monoclinic MnCoNiLi$_{3}$O$_{6}$ (C2) was studied in PBE+D3, where its a equals 4.943 Å, its cell length b equals 8.585 Å, its cell parameter along the c axis equals 4.974 Å and its unit cell parameter beta equals 109.47 degrees. sigma-AlTa$_{2}$ was studied in RPBE, where its a equals 10.001 Å and its cell parameter along the c axis equals 5.249 Å. Experiment gives it a = 9.828, c = 5.232 Å (Nb2Al type). cubic AlSb was studied in rev-vdW-DF2, where its a equals 6.195 Å. Experimentally, it has a = 6.13 Å (single crystal, 300 K). zinc-blende BeS (F-43m) was studied in BEEF-vdW, where its a equals 4.885 Å. Experimentally, it has a = 4.85 Å (zincblende, 298 K). W18O49 (P2/m) was studied in MS2, where its a equals 14.047 Å, its cell length b equals 3.784 Å, its cell parameter along the c axis equals 17.713 Å and its unit cell parameter beta equals 110.62 degrees. As measured, it has a = 18.329, b = 3.784, c = 14.037 Å (polycrystal, powder X-ray diffraction, on the paper's own axes). Within revPBE+D3, α-Li$_{3}$BO$_{3}$ is found to have an a of 3.185 Å, a cell length b of 9.109 Å, a cell parameter along the c axis of 8.238 Å and a unit cell parameter beta of 100.47 degrees. Within B3LYP, rock-salt RbF is found to have an a of 5.736 Å. Measurements on it find a = 5.64 Å (cF8). Within DFT-PBE, C15 Al$_{2}$Lu is found to have an a of 7.751 Å. Measurements on it find a = 7.743 Å (X-ray diffraction).